DFT results

Compound; Space group; Method; Calculated band gap [eV]; experiment
S3Sb2; P-3m1, #164; PBE; 0.7; S3Sb2 (orthorhombic stibnite, Pnma): band gap = 1.7 eV (single crystal, optical absorption)